Computed values

Within DFT-r2SCAN, Sc$_{2}$In$_{3}$AlN$_{6}$ (Fmmm) is found to have an a-axis length of 6.423 Å, a b lattice parameter of 9.037 Å, a lattice constant c of 19.27 Å, a ρ of 6.480 g/cm³, an avg. NN distance r$_{NN}$ of 2.191 Å and a d$_{min}$(In–first shell) of 2.259 Å. Within r2SCAN+D3(BJ), In$_{6}$Ga$_{2}$Te$_{3}$Se$_{5}$ (Pm) is found to have an a-axis length of 7.053 Å, a b lattice parameter of 4.060 Å, a lattice constant c of 17.17 Å, a ρ of 5.424 g/cm³, an avg. NN distance r$_{NN}$ of 2.633 Å and an interaxial angle β in the conventional cell of 90.05 deg. Within PBE+D3(BJ), TaMoS$_{2}$Te$_{2}$ (P3m1) is found to have an a-axis length of 3.391 Å, a lattice constant c of 12.72 Å, a ρ of 7.814 g/cm³, an avg. NN distance r$_{NN}$ of 2.544 Å, a d$_{min}$(Te–first shell) of 2.720 Å and a first-shell Te bond distance (max.) of 2.778 Å. Within PBE+U, Fe$_{2}$GaO$_{4}$ (Imma) is found to have an a-axis length of 5.951 Å, a b lattice parameter of 6.037 Å and a lattice constant c of 8.593 Å. Within DFT-PBEsol, GeSiN$_{2}$O (Cc) is found to have an a-axis length of 9.145 Å, a b lattice parameter of 5.649 Å, a lattice constant c of 4.992 Å, a ρ of 3.728 g/cm³, an avg. NN distance r$_{NN}$ of 1.699 Å and an interaxial angle β in the conventional cell of 90.73 deg. ScPb$_{2}$NbO$_{6}$ (Pmm2) (-0.8% uniaxial strain along [010]) was studied in DFT-r2SCAN, where its a-axis length equals 4.020 Å, its b lattice parameter equals 8.023 Å, its ρ equals 7.739 g/cm³, its avg. NN distance r$_{NN}$ equals 2.038 Å, its first-shell Nb bond distance (max.) equals 2.035 Å and its strain averaged over the two transverse directions equals 0.351 %. HfGe$_{2}$SiO$_{8}$ (Pm) (-1.6% biaxial strain in the (001) plane) was studied in DFT-PBEsol, where its a-axis length equals 4.394 Å, its b lattice parameter equals 2.872 Å, its lattice constant c equals 9.154 Å, its ρ equals 6.898 g/cm³, its avg. NN distance r$_{NN}$ equals 1.861 Å and its d$_{min}$(Hf–first shell) equals 2.004 Å. Within PBE+D3(BJ), HfTiCl8 (P2) is found to have an a-axis length of 6.049 Å, a b lattice parameter of 7.310 Å, a lattice constant c of 6.213 Å, a ρ of 3.241 g/cm³, an avg. NN distance r$_{NN}$ of 2.317 Å and an interaxial angle β in the conventional cell of 108.0 deg. Within DFT-PBE, α-Si$_{3}$N$_{4}$ (-2.25% biaxial strain in the (0001) plane) is found to have an a-axis length of 7.634 Å, a lattice constant c of 5.736 Å, a ρ of 3.219 g/cm³, an avg. NN distance r$_{NN}$ of 1.722 Å, a d$_{min}$(Si–first shell) of 1.714 Å and a first-shell Si bond distance (max.) of 1.750 Å. In the lab, unstrained Si3N4 (α hexagonal, P31c) shows a density of 3.18 g/cm³ (theoretical density). In the lab, unstrained Si3N4 (α, P31c) shows a = 7.818, c = 5.591 Å (single crystal, X-ray diffraction). HfSnS$_{2}$Se$_{2}$ (Pm) was studied in PBE+D3(BJ), where its a-axis length equals 5.985 Å, its b lattice parameter equals 3.667 Å, its lattice constant c equals 6.542 Å, its ρ equals 6.006 g/cm³, its avg. NN distance r$_{NN}$ equals 2.579 Å and its interaxial angle β in the conventional cell equals 90.89 deg. Within DFT-PBE, PtPd$_{2}$NiGe$_{4}$ (Pm) (-1.5% uniaxial strain along [100]) is found to have an a-axis length of 5.600 Å, a b lattice parameter of 3.662 Å, a lattice constant c of 6.219 Å, a ρ of 9.860 g/cm³, an avg. NN distance r$_{NN}$ of 2.465 Å and a d$_{min}$(Pt–first shell) of 2.484 Å. Within DFT-PBE, CoCuC2 (Amm2) (at 3 GPa) (remark: doubtful: the run may have ended in a false, metastable or unconverged electronic or spin state) is found to have an a-axis length of 2.514 Å, a b lattice parameter of 3.765 Å, a lattice constant c of 7.070 Å, a ρ of 7.270 g/cm³, an avg. NN distance r$_{NN}$ of 1.719 Å and a d$_{min}$(C–first shell) of 1.468 Å. Within PBE+U, Mn2As3O10 (P21/m) is found to have an a-axis length of 4.962 Å, a b lattice parameter of 9.031 Å, a lattice constant c of 9.448 Å and an interaxial angle β in the conventional cell of 97.10 deg. Within DFT-PBE, CoNiGeSi (Pmm2) (remark: doubtful) is found to have an a-axis length of 3.140 Å. BaPbS$_{2}$ (R$\bar{3}$m) was studied in DFT-PBEsol, where its a-axis length equals 4.348 Å, its lattice constant c equals 21.19 Å, its ρ equals 5.868 g/cm³, its avg. NN distance r$_{NN}$ equals 3.044 Å, its d$_{min}$(Pb–first shell) equals 3.017 Å and its first-shell Pb bond distance (max.) equals 3.017 Å. Within DFT-PBE, B$_{2}$NSb (P3m1) (-1% biaxial strain in the (0001) plane) is found to have an a-axis length of 3.196 Å, a lattice constant c of 5.424 Å, a ρ of 5.447 g/cm³, an avg. NN distance r$_{NN}$ of 1.788 Å, a d$_{min}$(N–first shell) of 1.544 Å and a first-shell N bond distance (max.) of 1.544 Å. ordered TiSi$_{0.75}$Ge$_{0.25}$ (Cmmm) was studied in DFT (LDA), where its a-axis length equals 7.194 Å, its b lattice parameter equals 8.403 Å, its lattice constant c equals 3.748 Å, its ρ equals 5.106 g/cm³ and its avg. NN distance r$_{NN}$ equals 2.588 Å. Within DFT-PBEsol, T1-phase NaNbO$_{3}$ is found to have an a-axis length of 7.721 Å, a b lattice parameter of 7.806 Å, a lattice constant c of 7.812 Å, a ρ of 4.624 g/cm³, an avg. NN distance r$_{NN}$ of 2.074 Å and a d$_{min}$(Na–first shell) of 2.383 Å. When NaNbO3 (orthorhombic, Pbcm) is measured, the density is 4.55 g/cm³. Within DFT-PBE, NiZnSn8 (C222) is found to have an a-axis length of 6.459 Å, a b lattice parameter of 11.88 Å, a lattice constant c of 6.477 Å, a ρ of 7.174 g/cm³ and an avg. NN distance r$_{NN}$ of 2.758 Å. Within DFT-PBEsol, TaNbMo$_{2}$Ir$_{4}$Si$_{4}$ (Pm) (-0.8% biaxial strain in the (001) plane) is found to have an a-axis length of 6.255 Å, a b lattice parameter of 3.767 Å, a lattice constant c of 7.221 Å, a ρ of 13.15 g/cm³, an avg. NN distance r$_{NN}$ of 2.441 Å and a d$_{min}$(Nb–first shell) of 2.634 Å. Within DFT-PBE, Tl$_{3}$SbCl$_{6}$ (Fm$\bar{3}$m) (at 1.5 GPa) is found to have an a-axis length of 11.05 Å, a ρ of 4.661 g/cm³, an avg. NN distance r$_{NN}$ of 2.909 Å, a d$_{min}$(Tl–first shell) of 2.902 Å, a first-shell Tl bond distance (max.) of 3.910 Å and a change in cell volume of -6.845 %. Within DFT-PBE, RbCd$_{4}$As$_{3}$ (R$\bar{3}$m) is found to have an a-axis length of 4.561 Å, a lattice constant c of 37.62 Å, a ρ of 5.585 g/cm³, an avg. NN distance r$_{NN}$ of 2.826 Å, a d$_{min}$(As–first shell) of 2.688 Å and a first-shell As bond distance (max.) of 3.242 Å. As measured, it has a = 4.475, c = 36.946 Å (200 K, diffraction). Pb2GeSi5 (Cmm2) (+1.6% uniaxial strain along [001]) was studied in DFT-PBE, where its a-axis length equals 8.187 Å, its b lattice parameter equals 8.230 Å, its lattice constant c equals 6.073 Å, its ρ equals 5.093 g/cm³, its avg. NN distance r$_{NN}$ equals 2.492 Å and its d$_{min}$(Ge–first shell) equals 2.473 Å. CaHBO$_{3}$ (P2$_{1}$/c) (-1% biaxial strain in the (001) plane) was studied in DFT-PBE, where its a-axis length equals 3.559 Å, its b lattice parameter equals 9.502 Å, its lattice constant c equals 8.302 Å, its ρ equals 2.544 g/cm³, its avg. NN distance r$_{NN}$ equals 1.415 Å and its d$_{min}$(Ca–first shell) equals 2.330 Å. In experiments on CaHBO3 (P21/c), a = 3.567 Å (X-ray diffraction, on the paper's own axes). A two-dimensional structure of ordered BiBr$_{1.5}$I$_{1.5}$ (+1.2% uniaxial strain in its plane, at right angles to a shortest lattice vector) was studied in DFT-PBE, where its a-axis length equals 7.558 Å, its b lattice parameter equals 13.34 Å, its avg. NN distance r$_{NN}$ equals 2.973 Å, its thickness excluding van der Waals radii equals 3.759 Å, its d$_{min}$(Br–first shell) equals 2.895 Å and its first-shell Br bond distance (max.) equals 2.945 Å. Zn2PF (P-6m2) was studied in DFT-r2SCAN, where its a-axis length equals 4.059 Å, its lattice constant c equals 4.668 Å, its ρ equals 4.505 g/cm³ and its avg. NN distance r$_{NN}$ equals 2.334 Å. Pd$_{4}$S$_{5}$F$_{3}$ (Imm2) was studied in DFT-PBE, where its a-axis length equals 7.080 Å, its b lattice parameter equals 7.453 Å, its lattice constant c equals 9.092 Å, its ρ equals 4.451 g/cm³, its avg. NN distance r$_{NN}$ equals 2.226 Å and its d$_{min}$(S–first shell) equals 2.187 Å. Within DFT-PBE, Zr$_{3}$Ge$_{3}$N$_{8}$ (R3) (+2.4% biaxial strain in the (0001) plane) is found to have an a-axis length of 10.33 Å, a lattice constant c of 6.397 Å, a ρ of 5.089 g/cm³, an avg. NN distance r$_{NN}$ of 1.927 Å, a d$_{min}$(N–first shell) of 1.863 Å and a first-shell N bond distance (max.) of 2.092 Å. Within DFT-PBE, Fe$_{2}$CoPt (Amm2) is found to have an a-axis length of 7.238 Å, a b lattice parameter of 3.778 Å, a lattice constant c of 11.20 Å, a ρ of 11.90 g/cm³, an avg. NN distance r$_{NN}$ of 2.543 Å and a d$_{min}$(Co–first shell) of 2.492 Å. Within DFT-PBE, rock salt MgSe (Fm$\bar{3}$m) is found to have an a-axis length of 5.504 Å, a ρ of 4.113 g/cm³ and an avg. NN distance r$_{NN}$ of 2.752 Å. In the lab, it shows a = 5.45 Å (rock-salt, 298 K) and a density of 4.21 g/cm³ (rock salt). Within DFT-PBE, Mn$_{4}$Rh$_{2}$C (Fd$\bar{3}$m) is found to have an a-axis length of 11.17 Å. A two-dimensional structure of InSbTe$_{3}$ was studied in DFT-PBEsol, where its a-axis length equals 4.240 Å, its avg. NN distance r$_{NN}$ equals 2.960 Å and its thickness excluding van der Waals radii equals 7.067 Å.